According to r2SCAN+rVV10, Cd2Si7P7Te2 (P-3) has an average volume per atom of 24 Å^3/atom.
According to GGA-PBE, the scandium titanium silicide ScTiSi (#189) has an average volume per atom of 18 Å^3/atom.
At the r²SCAN level, calcium dioxide (#2) (spin polarisation off) shows an average volume per atom of 12 Å^3/atom.
At the r²SCAN level, trilithium niobate (#152) shows an average volume per atom of 9 Å^3/atom. In experiments on Li3NbO4 (C2/m), the volume is 9.39 Å³/atom (20 K, diffraction).
At the GGA-PBE level, the cobalt oxide Co9O (#164) shows an average volume per atom of 11 Å^3/atom.
At the r²SCAN level, the iron nickel phosphide FeNiP4 (#4) shows an average volume per atom of 13 Å^3/atom.
At the r2SCAN+rVV10 level, NaCaUCl6 (P3) shows an average volume per atom of 23 Å^3/atom.
At the r2SCAN+rVV10 level, Tl2CuMnFeS4 (#93) shows an average volume per atom of 21 Å^3/atom.
At the rev-vdW-DF2 level, Cd2TeSe (P3m1) shows an average volume per atom of 32 Å^3/atom.
At the r²SCAN level, the lutetium tin niobium oxide LuSn2NbO6 (#87) shows an average volume per atom of 14 Å^3/atom.
According to r2SCAN+rVV10, Si2O3(OH)2 (Ccc2) has an average volume per atom of 12 Å^3/atom.
According to r2SCAN+rVV10, V4Se9Br4 (P4/nmm) has an average volume per atom of 27 Å^3/atom.
According to r2SCAN+rVV10, the calcium vanadium nitride Ca3VN3 (#63) has an average volume per atom of 16 Å^3/atom. Experimentally, it has a volume of 16.02 Å³/atom (diffraction).
At the r²SCAN level, ordered ScMg1.5Zn3.5 (#164) shows an average volume per atom of 17 Å^3/atom.
At the GGA-PBE level, WS2 (P31m) shows an average volume per atom of 22 Å^3/atom. As measured, WS2 (R3m) has a volume of 17.74 Å³/atom (diffraction).
According to r2SCAN+U, the cesium aluminum titanium oxide CsAlTiO4 (#166) has an average volume per atom of 20 Å^3/atom.
At the r²SCAN level, the cobalt zirconium niobium sulfide CoZrNb2S6 (#182) shows an average volume per atom of 18 Å^3/atom.
At the r2SCAN+rVV10 level, lead(IV) fluoride (#88) shows an average volume per atom of 13 Å^3/atom. Experiment gives PbF4 (I4/mmm) a volume of 14.48 Å³/atom (diffraction).
At the r²SCAN level, the potassium iron arsenide K3FeAs2 (#72) shows an average volume per atom of 30 Å^3/atom.
At the GGA-PBE level, terbium oxide selenide (#164) shows an average volume per atom of 18 Å^3/atom.
At the r²SCAN level, chalcopyrite silver selenogallate shows an average volume per atom of 25 Å^3/atom. In experiments on it, the volume is 24.42 Å³/atom (diffraction).
At the r2SCAN+rVV10 level, the potassium hafnium tin sulfide K4Hf3Sn2S10 (#2) shows an average volume per atom of 25 Å^3/atom.
According to r²SCAN, the Th-Ni-Pt compound ThNi2Pt3 (#191) has an average volume per atom of 17 Å^3/atom.
At the r²SCAN level, CdSi4P4Cl2 (#164) shows an average volume per atom of 23 Å^3/atom.
According to GGA-PBE, the Co-Rh-Ga compound Co3Rh4Ga (#229) has an average volume per atom of 13 Å^3/atom.
At the vdW-DF-cx level, rhombohedral lead(II) zirconate (#161) shows an average volume per atom of 14 Å^3/atom. When PbZrO3 (Pbam) is measured, the volume is 14.25 Å³/atom (300 K, diffraction).
According to r²SCAN, the Ni-Be-Al compound NiBe4Al (#216) has an average volume per atom of 9 Å^3/atom.
At the r²SCAN level, the gadolinium tungsten molybdenum boride GdWMoB6 (#51) shows an average volume per atom of 10 Å^3/atom.
According to r²SCAN, the Hf-Ni compound HfNi (#227) has an average volume per atom of 15 Å^3/atom.
At the r²SCAN level, Na4NH2(NH2) (#1) shows an average volume per atom of 13 Å^3/atom.
At the r2SCAN+rVV10 level, the potassium copper sulfide K2Cu4S3 (#193) shows an average volume per atom of 22 Å^3/atom.
According to r²SCAN, the cesium potassium calcium fluoride CsKCa2F6 (#225) (spin polarisation off) has an average volume per atom of 18 Å^3/atom.